Computed values

CsRb2InBrCl3 (#6) by r2SCAN+rVV10 => ΔEf -1.9 eV/atom
KNaLi2S2 (#99) by DFT-PBEsol => ΔEf -1.2 eV/atom
Ga3BP4 (R3m) by DFT-r2SCAN => cell parameter a 3.705 angstrom, lattice parameter c 36.55 angstrom, ρ_calc 3.942 g/cc, average distance from each atom to its closest neighbor 2.209 angstrom, minimum first-shell distance around Ga 2.305 angstrom, distance from Ga to its farthest first-shell neighbor 2.352 angstrom
Sc2CuAg2 (#139) by DFT-HSE06 => volume per atom 18 Å^3/atom
carborundum (#8) by GFN1-xTB (tight binding) (remark: doubtful: it relaxed to a cell whose proportions differ from the given one's by over 8%) => volume per atom 11 Å^3/atom [lab value: SiC (R3m): volume 10.36 Å³/atom (diffraction)]
Ca2RhCuGa (Imm2), at 1.5 GPa by DFT-r2SCAN (remark: without LO-TO splitting) => maximum zone-center phonon frequency (no LO-TO splitting) 237 cm^-1
TaTi3Au2 (#38) by DFT-PBEsol => bulk modulus K 161 GPa
PtAu2Zn (#123) by MACE-MPA-0 (machine-learned potential) => volume per atom 16 Å^3/atom
ScInBiO2 (#107), biaxial ε∥ = -1.2%, (001) plane by DFT-PBEsol (remark: without LO-TO splitting) => maximum zone-center phonon frequency (no LO-TO splitting) 568 cm^-1
TaAgCo2 (#123), fixed TaAgAl2 cell by rSCAN => density of states within about 0.2 eV of the Fermi energy 0.916 states/eV per atom, Fermi velocity averaged over the Fermi surface 3.942 10⁵ m/s
delafossite copper(I) aluminate (#166), uniaxial [11-20] strain of +1.6% by DFT-r2SCAN (remark: without LO-TO splitting) => maximum zone-center phonon frequency (no LO-TO splitting) 769 cm^-1 [lab value: unstrained CuAlO2 (rhombohedral delafossite, R-3m): highest zone-centre phonon 767.2 cm⁻¹ (Raman spectroscopy)]
TiNi4Ga (F-43m) by DFT-PBEsol => ΔEf -0.4 eV/atom
Ag2SrI4 (#12) by DFT (LDA) => ΔEf -1.1 eV/atom
Ga2Al3PSb4 (R3m) by B3LYP => calculated band gap Eg 0.9 eV
Hf2SnSiO8 (#35) by mTASK => CBM effective mass 0.76 m0
Ti3NbAl2 (P-3m1) by r2SCAN+SOC => volume per atom 17 Å^3/atom
MgLaCuAu (R3m), on the lattice of MgLaPtAu by N12 => density of states within about 0.2 eV of the Fermi energy 0.712 states/eV per atom, Fermi velocity averaged over the Fermi surface 4.580 10⁵ m/s
CsRbLi2I4 (#44), (100) in-plane biaxial strain of +2%, no out-of-plane cell relaxation by DFT-HSE06 => calculated Eg (direct) 4.579 eV
Cs2SnHgBr6 (#148) by GW (G0W0 from HSE06) => calculated band gap Eg 1.3 eV
NaLi2AgI4 (#121) by AK13 => ε∞ (isotropic average) 2.796, direction-averaged n(0) 1.672, Δn (ne − no) 0.026
LiSrCuF6 (#149), uniaxial [1-100] strain of +0.75% by DFT-HSE06 => calculated band gap Eg 4.2 eV
Co2AlGe (#123), fixed Co2AlSi cell by DFT-HSE06 (remark: without LO-TO splitting) => maximum zone-center phonon frequency (no LO-TO splitting) 390 cm^-1
SrO3 (#41) by DFT-r2SCAN => reciprocal of the direction-averaged inverse hole effective mass 2.106 m0
ZrSi2O6 (#162) by PET-MAD-S 1.6 (machine-learned potential) => elastic constant C44 155.5 GPa, Poisson's ratio (Hill) 0.252, polycrystalline longitudinal sound velocity 9.727 km/s, polycrystalline transverse sound velocity 5.603 km/s, Debye temperature derived from elastic moduli 877.3 K
Fr2Tl2I3Br (#6), uniaxial [001] strain of +1% by DFT-HSE06 => cell parameter a 9.032 angstrom, length of lattice vector b 5.226 angstrom, lattice parameter c 9.230 angstrom, ρ_calc 5.312 g/cc, average distance from each atom to its closest neighbor 3.601 angstrom, minimum first-shell distance around Tl 3.521 angstrom
CsSrBiBr6 (#149) by PET-OMat-S+D3(BJ) (machine-learned potential) => ΔEf -1.7 eV/atom
CsBeBrCl2 (#9), uniaxial [100] strain of +1.2% by DFT-r2SCAN => static dielectric constant 5
AgCdSbO4 (I-4), on the lattice of AgZnSbO4 by DFT-HSE06 => calculated band gap Eg 1.8 eV
CaLaCu (#63) by WC => density of states within about 0.2 eV of the Fermi energy 1.104 states/eV per atom
CsKLi2ZrS4 (#3) by r2SCAN+SOC (remark: doubtful) => CBM effective mass 1.45 m0
FePt2Pd (#123) by DFT-r2SCAN (remark: not the ground state) => ρ_calc 15.79 g/cc, average distance from each atom to its closest neighbor 2.670 angstrom, cell parameter a 2.739 angstrom, lattice parameter c 7.742 angstrom, average of the 12 shortest interatomic distances from the Fe site 2.678 angstrom
TiPd (#129) by DFT-r2SCAN => frequency of the lowest Γ-point optical mode (negative values denote imaginary frequencies) 122.7 cm^-1